First-principles data

formula  symmetry  system  method  remark  result  expt.
C7 Hf1 Ta4 W2  #160  -1.5% (0001) biaxial strain  DFT-r2SCAN  -  volume 10.9 Å³ per atom  -
C2 Si1 Ta1  #186  -  DFT-PBEsol  without LO-TO splitting  highest zone-center phonon frequency 712 cm⁻¹  -
Pb3HfTi2O9  P4/mmm  -  DFT-r2SCAN  -  volume 12.7 Å³ per atom  -
F6 Rb2 Re1  #164  -  SevenNet-0 (machine-learned potential)  -  formation energy -2.46 eV per atom  -
ordered MgGe₀.₅Sn₀.₅O₃  #9  -  DFT-PBE  -  hole mass (harmonic mean over directions) 5.039 m_e  -
Al3PAs2  P3m1  -  GLLB-SC  -  mean electron effective mass 0.34 electron masses  -
C2 Hf1 W1  #166  +2% uniaxial deformation along [11̄00]  MACE-MPA-0 (machine-learned potential)  -  energy relative to the unstrained cell 5.752 meV/atom; uniaxial stress, positive in tension 8.232 GPa  -
Cu1 Mg1 Zn1  #74  +1% uniaxial deformation along [100]  SevenNet-0 (machine-learned potential)  -  energy relative to the unstrained cell 0.249 meV/atom; uniaxial stress, positive in tension 0.510 GPa  -
Ge2 Sb2 Se5  #8  -0.8% (010) biaxial strain  HSEsol  -  calculated smallest direct gap 0.348 eV  -
S1 Se1 V1  -  freestanding sheet, biaxial in-plane strain ε = +1%  rSCAN  -  density of states within about 0.2 eV of the Fermi level 0.349 states/eV per atom; spin polarisation near the Fermi level 64.75 %; largest spin moment on one atom 1.153 μB  -
Co7Ni  Pmm2  -1.5% biaxial strain in the (001) plane  DFT-PBEsol  -  net magnetic moment 1.44 μB per atom  -
ordered Si₀.₅Ge₀.₅  #164  -1.5% uniaxial deformation along [0001]  DFT-PBEsol  without LO-TO splitting  highest zone-center phonon frequency 486 cm⁻¹  Si0.5Ge0.5 (diamond-type random alloy, Fd-3m): highest zone-centre phonon = 490 cm⁻¹ (film, 300 K, Raman scattering)
rhombohedral BaTiO₃  -  -  rigid-ion Morse (force field)  -  energy relative to the Pm-3m structure 0.00 meV/atom  -
Lu2 S4 Zn1  #227  -  PBE+D3(BJ)  -  calculated smallest direct gap 0.698 eV  Lu2 S4 Zn1 (olivine type, Pnma): band gap = 3.7 eV
ordered PbS₀.₂₅Se₀.₂₅Te₀.₅  #12  +1.5% axial strain along [100] at fixed cross-section  DFT (LDA)  doubtful: the gap is so narrow that the bands may be inverted  hole mass (harmonic mean over directions) 0.096 m_e  -
ordered GaSe₀.₅S₀.₅  #187  -  PBE+D3(BJ)  -  calculated smallest direct gap 1.086 eV  -
Co1 Fe2 Ni2 Pd3  #38  -  PET-OMat-S (machine-learned potential)  -  volume 12.9 Å³ per atom  -
TaNbRu2  P4/mmm  -1.6% biaxial strain in the (001) plane  optB88-vdW  doubtful  energy relative to the unstrained cell 7.347 meV/atom  -
Se2 Ta1 Te2 W1  #187  -0.8% uniaxial deformation along [11̄00]  vdW-DF-C09  -  density of states within about 0.2 eV of the Fermi level 0.547 states/eV per atom  -
As1 Ga1 P1 Tl1  #25  +2% axial strain along [001] at fixed cross-section  PET-MAD-S 1.6 (machine-learned potential)  -  energy relative to the unstrained cell 2.865 meV/atom; uniaxial stress, positive in tension 1.807 GPa  -
ordered Sn₀.₅Si₂Ge₁.₅C  #8  -  optB88-vdW  -  density of states within about 0.2 eV of the Fermi level 0.053 states/eV per atom  -
Bi1 Ga2 Sb1 Te6  -  freestanding sheet, biaxial in-plane strain ε = +6%  WC  doubtful  ionization potential 5.31 eV  -
Br6 Cs2 Li1 Sb1  #38  shear strain of +0.75% between the [001] and [100] directions  DFT-HSE06  -  calculated smallest direct gap 0.934 eV  -
HfZrTi2Ir4Si4  Pm  -  r²SCAN+SOC  -  density of states within about 0.4 eV of the Fermi level 0.565 states/eV per atom  -
Na2 Se1  #194  at 0.5 gigapascals  PET-OMAD-S (machine-learned potential)  -  volume 22.1 Å³ per atom  Na2 Se1 (Fm-3m) at ambient pressure: volume = 26.31 Å³/atom (diffraction)
Ge4 Pb1 Si2 Zr1  #6  -  SevenNet-l3i5 (machine-learned potential)  doubtful: it relaxed to a cell whose proportions differ from the given one's by over 8%  formation energy 0.04 eV per atom  -
Pd2 Si1  #194  at 6 gigapascals  DFT-r2SCAN  -  volume 13.7 Å³ per atom  Pd2 Si1 (P-62m) at ambient pressure: volume = 13.94 Å³/atom (diffraction)
Nb2VN3  P-6m2  at 4 GPa  PET-OMAD-S (machine-learned potential)  -  volume 9.8 Å³ per atom  -
Cd3 Mg1 Te6 Zn2  #156  -  DFT-PBEsol  -  formation energy -0.44 eV per atom  -
zeta′-Ag₂Ga  -  +1% (0001) biaxial strain  PET-OMat-S (machine-learned potential)  -  volume 17.5 Å³ per atom  -
tetragonal PbTiO₃  -  ε_biax = +2% in the (001) plane, all other strains zero  DFT-PBEsol  -  mean distance to the nearest neighbour 2.008 Å; shortest distance from Pb to its first shell of neighbours 2.506 Å; longest distance from Pb to its first shell of neighbours 2.848 Å  -
Bi1 Sb1 Se1 Te2  #160  +1.2% uniaxial deformation along [0001]  HSE06@PBE  doubtful: the gap is so narrow that the bands may be crossed or inverted  calculated band gap 0.09 eV  -